compound  symmetry  system  method  remark  result  expt.
TiSi3C4  P-4m2  +2.4% uniaxial strain along [001]  MACE-MPA-0 (machine-learned potential)  -  strain energy per atom 3.848 meV atom⁻¹; applied uniaxial stress (σ > 0 for tension) 4.646 GPa  -
ordered In0.25Al0.75As  Cm  -  WC  -  calculated band-gap energy 1.09 eV  -
artroeite (H2PbAlO2F3)  -  +2.4% biaxial strain in the (001) plane  PBE  -  calculated min. direct gap 4.725 eV  -
Ag3PTe4  I-42m  -  PET-OMat-S (machine-learned potential)  -  incompressibility 40 GPa  -
AlInCu2O4  C2/m  -  PBEsol  -  lattice parameter a 11.49 Å; cell length b 3.053 Å; c 5.422 Å; mass per unit volume 5.871 g/cc; average nearest-neighbor distance 1.882 Å; β (conventional cell) 98.27 deg  -
GaIn3Te2Se2  C2  +0.75% biaxial strain in the (010) plane  PBEsol  -  strain energy per atom 0.540 meV atom⁻¹; avg. in-plane stress (+ = tension) 0.446 GPa  -
BiSbTe3  -  2D sheet  PBE0@PBE  -  calculated band-gap energy 1.69 eV  -
Sn2Au5Ag  Pm  -  LDA  -  formation energy -0.08 eV per atom  -
zinc-blende HgSe  -  at 0.5 GPa  PBEsol  without LO-TO splitting  highest Γ-point phonon frequency 127 cm⁻¹  HgSe (F-43m) at ambient pressure: highest zone-centre phonon 133 cm⁻¹ (90 K, Raman scattering)
wurtzite AlAs  -  -  LDA  -  formation energy -0.47 eV per atom  AlAs (F-43m): formation enthalpy -120 kJ/mol (298 K, thermochemical tables)
Ti2SrBaO6  R3m  -  PBEsol  -  min. optical phonon freq. at Γ (imag. as negative) 84.19 cm⁻¹; ⟨ε∞⟩ 6.196; long-wavelength refractive index n∞ averaged over polarisation directions 2.489; ne − no -0.049  Ba0.5Sr0.5TiO3 (alloy, Pm-3m): electronic permittivity 5.43 (298 K, square of refractive index, film deposited at 25% OMR, refractive index squared), refractive index 2.37 (film, at 600 nm, 298 K)
ordered MoS0.5Se1.5  P-3m1  P-3m1 order with 20% unlike pairs  LDA  -  calculated band-gap energy 0.41 eV  -
ReMoS4  Pm  +3% biaxial strain in the (001) plane  PBE+D3(BJ)  doubtful: the average over energy may be far from the value at the Fermi level itself, and can even change the other way  electronic density of states near the Fermi level (within about 0.2 eV) 0.553 states/eV per atom  -
SnSi5Ge6  P-4m2  -  PBE  -  CBM effective mass 0.29 m0  -
Sn3Ge4Si5  P3m1  -  PET-OMAD-S (machine-learned potential)  -  elastic stiffness coefficient c44 25.50 GPa; νH 0.286; estimated Vickers hardness (empirical correlation) 4.778 GPa; longitudinal wave velocity of the polycrystalline aggregate 4.840 km/s; vt (polycrystal) 2.650 km/s; Debye temperature from elastic constants 304.2 K  -
Pb2Cs2Cl5Br  Cmmm  -  PET-OMAD-S (machine-learned potential)  -  formation energy -1.52 eV per atom  -
cubic NbKO3  -  -  PBE  doubtful  harmonic mean of the directional hole effective masses 1.520 m0  -
AlRbO2  Fd-3m  -  WC  -  atomic volume 16.3 Å3/atom  volume 15.47 Å³/atom (diffraction)
TiMoSTe3  P3m1  -  LDA  doubtful: it includes the strain energy of another functional's geometry  formation energy -0.64 eV per atom  -
Nb2C  P-3m1  +2.4% biaxial strain in the (0001) plane  MACE-MPA-0 (machine-learned potential)  -  strain energy per atom 20.46 meV atom⁻¹; avg. in-plane stress (+ = tension) 9.271 GPa  -
hexagonal Ge2Sb2Te5  P-3m1  -0.5% uniaxial strain along [1-100]  rev-vdW-DF2  -  strain energy per atom 0.152 meV atom⁻¹; applied uniaxial stress (σ > 0 for tension) -0.314 GPa  -
ordered Cd0.25Zn0.75O  Cm  -  PBEsol+D3  -  calculated band-gap energy 0.41 eV  Cd0.25Zn0.75O (alloy, P63mc): band gap 2.46 eV (film, near-band-edge luminescence)
15R-ZnS  R3m  -  LDA  -  relative energy vs. the P63mc polymorph 0.42 meV atom⁻¹  -
ordered Sn0.5Ge0.5  P63/mmc  -  PBEsol  doubtful: it relaxed to a cell whose proportions differ from the given one's by over 8%  formation energy 0.17 eV per atom  -
L12 Ni3Pt  Pm-3m  -  PBEsol  -  atomic volume 11.7 Å3/atom  -
Ge2N2O  Cmc21  on the lattice of Ti2N2O  PBEsol  -  Voigt–Reuss–Hill shear modulus 63.23 GPa; Hill-averaged Young's modulus 150.8 GPa; νH 0.193; longitudinal wave velocity of the polycrystalline aggregate 6.548 km/s; vt (polycrystal) 4.041 km/s  -
MoWSe3Te  P3m1  -1.2% biaxial strain in the (0001) plane  HSE06@PBE  -  calculated band-gap energy 1.02 eV  -
NiAsS3  C2/m  -  LDA  -  electronic density of states near the Fermi level (within about 0.2 eV) 0.574 states/eV per atom  -
AlB3N4  Pmm2  at 0.5 GPa  LDA  -  atomic volume 9.5 Å3/atom  -
SnHfPb2O6  P4/m  -2.25% biaxial strain in the (001) plane, other dimensions held  PBEsol  -  average nearest-neighbor distance 2.142 Å; smallest first-neighbour distance of oxygen 2.009 Å; maximum first-shell bond length around oxygen 2.081 Å  -
NiCoO2  P2/m  -2% biaxial strain in the (010) plane  rigid-ion Morse (force field)  -  atomic volume 9.1 Å3/atom  -
ReW2O9  P-3m1  -3% uniaxial strain along [11-20]  PET-OMat-S (machine-learned potential)  -  strain energy per atom 9.198 meV atom⁻¹; applied uniaxial stress (σ > 0 for tension) -6.791 GPa  -